DFT results

## Ag₂CdSnTe₃Se (space group No. 8)
HSE06 results
calculated band-gap energy: 0.57 eV

## AlS (space group No. 166)
GW (G₀W₀@r²SCAN) results
calculated band-gap energy: 2.54 eV

## Ga7AlO12 (space group P-1)
DD-r²SCANH with spin-orbit coupling results
calculated band-gap energy: 5.78 eV

## Ca₂PrZn (space group No. 139)
r²SCAN+rVV10 results
remark: 4f levels left out
calculated band-gap energy: 0.00 eV

## MoSeS (space group P-3m1)
G0W0 with spin-orbit coupling results
calculated band-gap energy: 1.21 eV
experiment: MoSeS (P3m1): band gap 1.96 eV (film, 1 layer, 13 K, scanning tunnelling spectroscopy)

## Ba₃WO₆ (space group No. 225)
HSE06 results
calculated band-gap energy: 4.09 eV

## BaGe2O5 (space group C2/c)
r²SCANh results
calculated band-gap energy: 3.89 eV

## AlTi₂O₅ (space group No. 12)
r2SCAN results
calculated band-gap energy: 0.00 eV